According to r²SCAN, zinc-blende GaSb (space group F-43m) (at 3 GPa) has a cell volume per atom of 27.4 Å3/atom.

At the r²SCAN level, Cd5ZnSSe5 (space group R3) shows an average electron effective mass of 0.11 m_0.

According to HSE, BaSrCaFeO5 (space group Imm2) (remark: doubtful: the cell isn't fully relaxed) has an electronic density of states near the Fermi level (within about 0.2 eV) of 0.221 states/eV per atom, a spin polarisation of the electronic states near the Fermi level of 100 % and a highest spin moment of any atom of 3.609 Bohr magnetons.

According to r²SCAN, WNiB (space group Cmcm) (on the lattice of TaNiB) has an electronic density of states near the Fermi level (within about 0.2 eV) of 0.497 states/eV per atom, a direction-averaged ω_p of 4.841 eV and a bulk resistivity × MFP, directional mean of 10.36 10⁻¹⁶ Ω m².

According to r²SCAN, FrCs3Br4 (space group Cmmm) has a cell volume per atom of 49.8 Å3/atom.

At the BEEF-vdW level, ordered Ba0.5Ca0.5HgAl (space group P-3m1) shows a formation energy per atom of -0.27 eV per atom.

At the HSE level, InSnSb (space group P3m1) shows a Debye temperature from elastic constants of 199.2 K.

At the SevenNet-0 (machine-learned potential) level, CaSiSeO6 (space group P312) (remark: without LO-TO splitting) shows a highest-frequency Γ mode without LO–TO splitting of 775 cm⁻¹.

At the optPBE-vdW level, YSc2 (space group R-3m) shows an electronic density of states near the Fermi level (within about 0.2 eV) of 1.759 states/eV per atom and an avg. Fermi velocity v_F of 2.072 10⁵ m/s.

At the optB86b-vdW level, CeFeCoP2 (space group I-4m2) (remark: doubtful: it includes the strain energy of another functional's geometry) shows a formation energy referenced to the I4/mmm phases of CeFe2P2 and CeCo2P2 of 11.35 meV/atom.

According to GGA-PBEsol, Sr3CaCl8 (space group I4/mmm) has a static ε_r of 8.5.

According to GGA-PBEsol, Cs3Rb2CuSb2 (space group R-3m) has a cell volume per atom of 40.3 Å3/atom.

At the GGA-PBEsol level, In4AlN4As (space group Imm2) shows a cell volume per atom of 16.5 Å3/atom.

According to r²SCAN, CoB (space group P6_3/mmc) has a crystallographic density D_x of 7.237 g/cm3, an average nearest-neighbour interatomic distance of 1.962 Å, a lattice parameter a of 3.132 Å, a c of 3.768 Å and a mean Co-site bond distance (CN = 6) of 2.039 Å. Experiment gives CoB (Pnma) a density of 7.25 g/cm³ (single crystal, 291 K, specific gravity).

At the PET-OMAD-S (machine-learned potential) level, CsGeSbI6 (space group P312) shows an elastic stiffness c44 of 3.93 GPa, a Poisson's ratio ν_H in the Hill approximation of 0.351, an aggregate compressional wave velocity V_P of 1.800 km/s, a shear sound speed (polycrystalline) of 0.863 km/s and a Debye temperature from elastic constants of 79.34 K.

According to r2SCAN+rVV10, Hf2CGe (space group R3m) has an electronic density of states near the Fermi level (within about 0.2 eV) of 0.394 states/eV per atom and an avg. Fermi velocity v_F of 6.127 10⁵ m/s.

At the MACE-MPA-0 (machine-learned potential) level, V2Ta3 (space group R-3m) shows a G_H of 42.20 GPa, a VRH-averaged elastic modulus E of 117.4 GPa, an elastic stiffness c11 of 237.4 GPa, an elastic stiffness c12 of 156.6 GPa, an elastic stiffness c13 of 152.5 GPa and an elastic stiffness c33 of 222.2 GPa.

At the GGA-PBEsol level, YZrIr2Al (space group I-4m2) (-2.4% uniaxial strain along [001]) shows a cell volume per atom of 19.4 Å3/atom.

According to rVV10, tetradymite-type Bi2Te2Se (space group R-3m) (ε_[1-100] = +3%, uniaxial) has a theoretical band gap of 0.00 eV. Measurements on unstrained Bi2Te2Se (kawazulite, rhombohedral tetradymite-type, R-3m) find a band gap of 0.3 eV (single crystal, 295 K, infrared reflectance with Kramers-Kronig analysis).

According to SevenNet-0 (machine-learned potential), YSc2In3Se6 (space group C2/m) has a frequency of the lowest Γ-point optical mode (negative values denote imaginary frequencies) of 29.83 cm⁻¹.

At the r²SCAN level, HfNb3Ga2N2 (space group P3m1) shows a basal-plane resistivity due to electron-phonon scattering at room temperature of 39.58 μΩ·cm, a phonon-induced electrical resistivity in the c direction at room temperature of 244.5 μΩ·cm, a total EPC strength λ of 0.949 and an electron mean free path λ (300 K) of 2.327 nm.

At the LDA level, MgSO4 (space group Pmn2_1) shows a cell volume per atom of 10.3 Å3/atom. In experiments on MgSO4 (Pnma), the volume is 11.35 Å³/atom (diffraction).

According to rev-vdW-DF2, LaYRu2Co2B4 (space group C222) (ε_[100] = +1.5%, uniaxial) has an electronic density of states near the Fermi level (within about 0.2 eV) of 0.272 states/eV per atom, an E_strain of 2.763 meV/atom and a uniaxial tensile stress (negative in compression) of 4.336 GPa.

At the r2SCAN+D3(BJ) level, Sc3VO4Br4 (space group Fmm2) shows a lattice parameter a of 7.038 Å, a cell length b of 7.774 Å, a c of 17.21 Å, a crystallographic density D_x of 4.018 g/cm3, an average nearest-neighbour interatomic distance of 2.217 Å and a shortest V–neighbor distance in the first coordination shell of 1.986 Å.

At the GGA-PBEsol level, TaWSiC3 (space group P3m1) (remark: without LO-TO splitting) shows a highest-frequency Γ mode without LO–TO splitting of 747 cm⁻¹.

According to r²SCAN, ScBrI2 (space group P2_1/m) has a formation energy per atom of -1.69 eV per atom.

At the PET-MAD-S 1.6 (machine-learned potential) level, Rb2SeI6 (space group Fm-3m) shows a compression modulus of 11 GPa.

At the rMS-RPBEl level, HfPtPdCu (space group I-4m2) shows a cell volume per atom of 15.2 Å3/atom.

According to r²SCAN, Fe5Ni3 (space group R32) has a crystallographic density D_x of 8.114 g/cm3, an average nearest-neighbour interatomic distance of 2.321 Å, a lattice parameter a of 6.400 Å, a c of 7.882 Å and a mean Ni-site bond distance (CN = 14) of 2.633 Å.

At the GAM level, Rb3ScAl2Sb3H3 (space group R3) shows a cell volume per atom of 30.1 Å3/atom.

At the PET-MAD-S 1.6 (machine-learned potential) level, Zr2CuSb3 (space group P-4m2) shows a cell volume per atom of 22.3 Å3/atom. Experimentally, it has a volume of 22.51 Å³/atom (diffraction).

At the LDA level, Cs2ScInBr6 (space group R-3) (remark: doubtful: it includes the strain energy of another functional's geometry) shows a formation energy per atom of -1.81 eV per atom.